Compound, Space group, Case, Theory, Remark, Result, measured
monoclinic Al1 Ga1 In1 P3(010) surface, Cc, 11.9 Å slab, WC, -, conduction band minimum below the vacuum level 3.93 eV, -
tetragonal ordered AlP₀.₄Sb₀.₆, I4̄m2, "neutral missing Al atom (site 2 of 3), calculated in a cell of 50 atoms", PBEsol+D3(BJ), "doubtful: the moment doesn't fit the electron count, so bands are partly filled on this k-mesh", total spin magnetic moment of the cell 0.742 μ_B; max. atomic spin moment ms 0.095 μ_B, -
tetragonal Ga3 Nb1 Zr4(101) surface, I4/mcm, 11.7 Å slab, HSE06, doubtful: it includes the strain energy of another functional's geometry, surface energy σ 1.93 J m-2, -
orthorhombic Cu2 S2 Se1 Si1, Imm2, -, vdW-DF-cx, doubtful, electron effective mass 0.35 m₀, -
triclinic Mo1 Nb3 Ta1(010) surface, P1̄, 10.3 Å slab, PBEsol, -, surface energy σ 2.70 J m-2, -
tetragonal Pt1 V7(100) surface, I4/mmm, 6.3 Å slab, r2SCAN, -, mean nearest-neighbour (NN) spacing 2.513 Å; film thickness (nucleus to nucleus) 4.241 Å; min. internuclear distance 2.457 Å, -
Ti3MoSi4, Cmc21, -, r2SCAN, -, cell volume per atom 14.5 A^3/atom, -
monoclinic As1 P3, Cm, "2D slab, thickness of 4 layers", HSE06+D3(BJ), doubtful, E_vac − E_VBM 5.83 eV, -
tetragonal Au2 Ba1 Bi1 Sb1(100) surface, P4/nmm, 4.9 Å slab, SOGGA, -, DOS within ~0.2 eV of EF 0.293 states/eV per atom, -
Ba2Mg3Si4, P-1, "Sr substituting for Ba (14-fold site), 1 in 8", r2SCAN+SOC, -, DOS within ~0.4 eV of EF 0.254 states/eV per atom, -
tetragonal Ge1 Mg1 P2, I4̄2d, "Ag replacing Ge, 25% Ag doping", r2SCAN, -, cell length c 10.97 Å; mean dopant-site bond length (CN = 4) 2.435 Å; volume change per atom 0.615 %, -
β-PtO2, Pnnm, -, r2SCAN, -, "calculated direct gap Eg,dir 1.058 eV", -
tetragonal Mg2 Sn5(100) surface, P4/mbm, 5.2 Å slab, PBEsol, -, mean nearest-neighbour (NN) spacing 2.902 Å; film thickness (nucleus to nucleus) 4.915 Å; min. internuclear distance 2.885 Å, -
orthorhombic Cr2 Ga1 Se8 V2(110) surface, Imm2, 10.1 Å slab, PBEsol, -, magnetic moment 0.38 μB/atom, -
orthorhombic Br2 I1 Zr1, Ama2, "Cl replacing I, 1/8 substitution", r2SCAN+D3(BJ), "doubtful: the cells may differ in a second way, such as a distortion that only some of them made, so their differences needn't come from the stated change", lattice parameter along the a axis 6.344 Å; volume change per atom -0.317 %, -
tetragonal Ag12 Al1 Zn3, P4/mmm, "neutral missing Zn atom (site 2 of 2), calculated in a cell of 32 atoms", vdW-DF3-opt2, -, DOS within ~0.4 eV of EF 0.296 states/eV per atom, -
Ruddlesden-Popper Ba2SnO4, I4/mmm, "Cu substituting for Sn, 1 in 5", PBEsol, -, total spin magnetic moment of the cell 1 μ_B; max. atomic spin moment ms 0.392 μ_B, -
Cd4S3Te, Cm, -, PBEsol, -, transverse elastic wave velocity in the polycrystal 1.733 km s⁻¹; θD^el 194.2 K, -
hexagonal Cu2 Ni3 Y1, P6/mmm, "Co replacing Cu, 1/12 substitution", r2SCAN, -, substitution energy 0.39 eV, -
Cu3P2O8, R3, -, PBEsol, not the ground state, max. atomic spin moment ms 0.622 μ_B, Cu3P2O8 (P-1): ordered moment = 0.68 μB (for Cu)
tetragonal Ga1 Zn1 Zr4, P4/mcc, -, HSE06, -, DOS within ~0.4 eV of EF 0.899 states/eV per atom, -
orthorhombic Bi2 Ca1 O4(010) surface, Fdd2, 8.9 Å slab, LDA, -, E_vac − E_VBM 5.28 eV, -
NaBiZr2O6, C2/m, "neutral Zr vacancy, 30-atom cell", r2SCAN, doubtful, calculated max. energy gap near EF 1.776 eV, -
RbMgSbBr6, P312, -, PET-OMat-S (machine-learned potential), -, wavenumber of the lowest-lying optical phonon at the Brillouin zone centre (negative if imaginary) 28.67 cm⁻¹, -
orthorhombic Ag1 Au3 Ba2 Ga4, C222, "La replacing Ba, 1/6 substitution", HISS, -, DOS within ~0.4 eV of EF 0.436 states/eV per atom, -
wolframite-type GaTaO₄, -, "Ca replacing Ga, 1/4 substitution", HSE06, -, calculated max. energy gap near EF 4.407 eV; calculated energy gap between occupied and unoccupied states 0.517 eV; total spin magnetic moment of the cell 1 μ_B; max. atomic spin moment ms 0.274 μ_B, "undoped GaTaO4 (P2/c): band gap = 4.61 eV (powder, diffuse reflectance)"
monoclinic Bi1 C2 O3, C2/m, "neutral missing O atom (1-fold site), 36-atom supercell, referenced to the pure elements", rev-vdW-DF2, -, defect formation enthalpy ΔHf 3.98 eV, -
monoclinic ordered Cd₀.₆₂₅Hg₀.₃₇₅Te, Cm, "Ga replacing Hg (site 3 of 3), 1/9 substitution", HSE06, doubtful, calculated max. energy gap near EF 0.276 eV, -
monoclinic Al5 Co2 Ni2 Ru1, Cm, -, r2SCAN, -, lattice parameter along the a axis 7.065 Å; lattice parameter b 4.078 Å; cell length c 8.666 Å; mass density 6.512 g/cm^3; mean nearest-neighbour (NN) spacing 2.474 Å; conventional unit-cell parameter β 105.7 °, -
monoclinic Bi1 La6 Se5(010) surface, C2/m, 6.5 Å slab, PBEsol, -, DOS within ~0.2 eV of EF 0.525 states/eV per atom, -
As2 Mg1, -, "(001) slab, thickness of about 8 Å, with substitution of the outermost As by Bi", HSE06, -, conduction band minimum below the vacuum level 3.13 eV, -
Ca2 O6 Pb1 Sn1, -, "(010) slab, around 12 Å in thickness, indices relative to the ordered structure's axes, outermost O exchanged for S", HSE06, -, "calculated direct gap Eg,dir 1.990 eV", -